1. rhombohedral Ta2Mo5 (No. 166), +1% biaxial strain in the (10-10) plane: EAM (force field) atomic volume 16.4 Å^3/atom
2. Al3AuO6 (P-1), at 2 GPa: PBEsol atomic volume 10.0 Å^3/atom
3. monoclinic GaAl6NAs6 (No. 8): PBEsol atomic volume 20.5 Å^3/atom
4. rhombohedral AgHoO2 (No. 166): PBEsol (remark: not the ground state) atomic volume 13.7 Å^3/atom
5. Au2CoSn (F-43m): BEEF-vdW atomic volume 18.0 Å^3/atom
6. orthorhombic V3SnC (No. 63): PBEsol atomic volume 13.3 Å^3/atom
7. trigonal SrCd5Bi4 (No. 164), +1% uniaxial strain along [11-20]: PBEsol atomic volume 30.0 Å^3/atom
8. orthorhombic LuPdAl (No. 62), +1.5% uniaxial strain along [001]: PET-OMAD-S (machine-learned potential) atomic volume 18.7 Å^3/atom
9. monoclinic InAl2NAsP (No. 6): SevenNet-0 (machine-learned potential) atomic volume 19.8 Å^3/atom
10. monoclinic HfZrSi4C6 (No. 8), +2% biaxial strain in the (001) plane: r2SCAN atomic volume 12.3 Å^3/atom
11. monoclinic Cu4Hf2Se5S (No. 6): PBEsol atomic volume 20.2 Å^3/atom
12. tetragonal Li3Hg2In3Se8 (No. 81): LDA atomic volume 26.1 Å^3/atom
13. monoclinic C6H8N2O3 (No. 15), at 1.5 GPa: rVV10 atomic volume 8.2 Å^3/atom; vs measured: C6H8N2O3 (C2/c) at ambient pressure: volume = 9.15 Å³/atom (120 K, diffraction)
14. Ir2NiCu2Al5 (Cm), +3% biaxial strain in the (010) plane: r2SCAN atomic volume 14.9 Å^3/atom
15. triclinic SrCaPd2CuGe3 (No. 1), -1% uniaxial strain along [001]: HSE06 atomic volume 20.5 Å^3/atom
16. orthorhombic Co2Ni2Cu3 (No. 44), at 8 GPa: PBEsol atomic volume 10.4 Å^3/atom